HfSn2S5Se (Cm, monoclinic), sheet, 2L
functional: PET-OMAD-S+D3(BJ) (machine-learned potential)
energy of cleavage: 0.55 J m⁻²

yttrium niobate (P2/c, monoclinic)
functional: PBEsol
volume: 12.0 Å³/atom
expt.: YNbO4 (C2/c): volume 12.22 Å³/atom (diffraction)

Pb3BiSb5Te12, sheet
functional: r2SCAN
average nearest-neighbour interatomic distance: 3.091 angstrom
geometric thickness (center to center of the outermost atoms): 11.23 angstrom
a-axis lattice constant: 7.609 angstrom
average distance from Bi to its 6 nearest neighbors: 3.166 angstrom
average distance from Sb to its 6 nearest neighbors: 3.108 angstrom

Na2Te (Fm-3m), neutral Na vacancy, 24-atom cell, Te-rich
functional: r2SCAN
remark: doubtful: it includes the strain energy of another functional's geometry
defect formation enthalpy ΔHf: 1.26 eV

manganese bismuth arsenide (Mn2BiAs) (P-6m2, hexagonal), (11-20) surface plane, 5.7 Å thick layer
functional: PBEsol
average nearest-neighbour interatomic distance: 2.528 angstrom
slab thickness d between the centres of the outermost atoms: 4.346 angstrom
shortest interatomic distance: 2.447 angstrom

Cd2Zn3S3Te2 (R3m, rhombohedral), neutral Zn vacancy (site 2 of 3), 30 atoms per supercell
functional: r2SCAN
average nearest-neighbor outward relaxation at the defect site: 0.151 angstrom
largest displacement of a host atom: 0.282 angstrom

normal spinel magnesium aluminate, neutral Al vacancy, 28 atoms per supercell
functional: LDA
largest single-site spin moment (m_max): 0.385 Bohr magnetons

niobium molybdenum sulfide (NbMoS4) (Cm, monoclinic), sheet, 2L
functional: optB88-vdW
average DOS within approximately ±0.2 eV of the Fermi level: 0.505 states/eV per atom

gallium aluminum arsenide (Ga4AlAs5) (Imm2, orthorhombic), (100) surface plane, 6.0 Å thick layer
functional: HSE06@PBE
calculated E_gap: 0.77 eV
expt.: Al0.2Ga0.8As (alloy, F-43m): band gap 1.7 eV (film, host layers of quantum well solar cell)

Ga4Se3S (Cm, monoclinic), sheet, 2L
functional: LDA
remark: doubtful
E_vac − E_VBM: 5.47 eV

cobalt nickel silicide (CoNiSi4) (P4/nmm, tetragonal), Ge atom occupying a Si lattice site (next to 2 Co, 2 Ni and 6 Si), substituted fraction x = 1/32
functional: PET-OMat-S (machine-learned potential)
ΔE_sub: 0.58 eV

titanium tin oxide (TiSnO4) (I-4m2, tetragonal), (100) surface plane, 7.8 Å thick layer
functional: AM05
γ_surf: 0.63 J m⁻²